Computed values

mBEEF predicts that SnInSb (space group P63mc, no. 186) has a cell volume per atom of 29 A^3/atom.
HSE predicts that ZrVB4 (space group Immm) has a cell volume per atom of 9 A^3/atom.
GGA-PBEsol predicts that Cd6S3Se2Te (space group C2/m, no. 12) has a cell volume per atom of 22 A^3/atom.
N12 gives Fe4SbAs (space group Imma, no. 74) (remark: doubtful: it relaxed to a cell whose proportions differ from the given one's by over 8%) a cell volume per atom of 13 A^3/atom.
HSE predicts that Ni2PdMoGe2 (space group P4mm, no. 99) (-1% [001] uniaxial strain) has a cell volume per atom of 13 A^3/atom.
SCAN predicts that VZrSi (space group P4/nmm, no. 129) has a cell volume per atom of 16 A^3/atom. In the lab, it shows a volume of 16.41 Å³/atom (diffraction).
r2SCAN+D3(BJ) gives AuS2Br (space group C2221, no. 20) a cell volume per atom of 26 A^3/atom.
GGA-PBEsol predicts that AlInB2N4 (space group Pmm2, no. 25) has a cell volume per atom of 9 A^3/atom.
MACE-MPA-0 (machine-learned potential) predicts that Ca2LiSbO (space group P4/mmm, no. 123) has a cell volume per atom of 20 A^3/atom.
rMS-RPBEl gives NbInO4 (space group Pnc2, no. 30) (under biaxial strain of -1.2% in the (001) plane) a cell volume per atom of 12 A^3/atom. Measurements on unstrained NbInO4 (P2/c) find a volume of 11.96 Å³/atom (diffraction).
PET-MAD-S 1.6 (machine-learned potential) predicts that InZnPtRh (space group Pmmm, no. 47) has a cell volume per atom of 15 A^3/atom.
GGA-PBEsol gives Hg3STe2 (space group C2) a cell volume per atom of 28 A^3/atom.
TM gives Cu2RhSc (space group P4/mmm, no. 123) a cell volume per atom of 14 A^3/atom.
MACE-MPA-0 (machine-learned potential) gives SnTl2HgI4 (space group C2/m, no. 12) a cell volume per atom of 43 A^3/atom.
GGA-PBEsol gives BaMnGe (space group P4/nmm) (remark: doubtful: it relaxed to a cell whose proportions differ from the given one's by over 8%) a cell volume per atom of 27 A^3/atom. Experimentally, it has a volume of 26.93 Å³/atom (diffraction).
GGA-PBEsol predicts that BeCdSSe (space group Pmc21) has a cell volume per atom of 20 A^3/atom.
GGA-PBEsol gives Al2O3 (space group C2/m, no. 12) a cell volume per atom of 9 A^3/atom. Experimentally, Al2O3 (R-3c) has a volume of 8.47 Å³/atom (diffraction).
r²SCAN predicts that Al3Rh2Ta (space group P4mm, no. 99) has a cell volume per atom of 14 A^3/atom.
LDA gives GaZr4N2S (space group P-6m2, no. 187) a cell volume per atom of 15 A^3/atom.
GGA-PBEsol predicts that AuAgICl (space group Cm, no. 8) has a cell volume per atom of 33 A^3/atom.
SG4 predicts that VHf3CN2 (space group I4mm, no. 107) has a cell volume per atom of 12 A^3/atom.
HSE gives Cu2BeCl4 (space group I-42m, no. 121) a cell volume per atom of 21 A^3/atom.
MACE-MPA-0 (machine-learned potential) predicts that CuLa3Ge3 (space group Imm2, no. 44) (under biaxial strain of -2% in the (001) plane) has a cell volume per atom of 24 A^3/atom.
GGA-PBEsol gives GaRh2Co4Mo (space group P4/mmm, no. 123) a cell volume per atom of 12 A^3/atom.